Task: estimate the HSE result for B1 CrN (r2SCAN-optimized structure).
Answer: calculated least direct gap 1.87 eV

Task: estimate the HSE06+D3 result for EuOs4Sb12 (Im-3).
Answer: lattice constant a 9.185 Å
Measurements on it find a = 9.319 Å (X-ray diffraction).

Q: What does r²SCAN give for beta′-CuZn?
A: The elastic constant C44 is 96.9 GPa and the elastic constant C66 is 96.9 GPa.
In the lab, CuZn (Pm-3m) shows a C44 of 82.4 GPa (experiment).

Task: estimate the vdW-DF2 result for zincblende CuCl.
Answer: isotropic shear modulus 7.67 GPa, isotropic Young's modulus 21.6 GPa, isotropic Poisson's ratio 0.410, elastic constant C11 45.8 GPa, elastic constant C12 37.0 GPa and elastic constant C13 37.0 GPa
Experimentally, CuCl (F-43m) has a shear modulus of 8.78 GPa (zincblende, Hill average from single-crystal stiffnesses, ultrasonic pulse), a Young's modulus of 24.8 GPa, a Poisson's ratio of 0.396 (zincblende, Hill average from single-crystal stiffnesses, ultrasonic pulse), a C11 of 45.5 GPa (cubic) and a C12 of 36.2 GPa (sphalerite, 300 K).

Task: estimate the B3LYP result for La3Ni (Pnma).
Answer: lattice constant a 7.258 Å, lattice constant b 10.479 Å and lattice constant c 6.850 Å

Q: What does r2SCAN0 give for VCl3 (R-3, #148)?
A: The net moment is 0.5 μB/atom.

Task: estimate the HSEsol result for K (Im-3m).
Answer: Debye temperature 98.6 K
In experiments on K (Im-3m), the Debye temperature is 100 K.

Task: estimate the MS2 result for KFeO2 (Pbca).
Answer: volume 15 Å³/atom
When KFeO2 (Pbca) is measured, the volume is 15.55 Å³/atom (diffraction).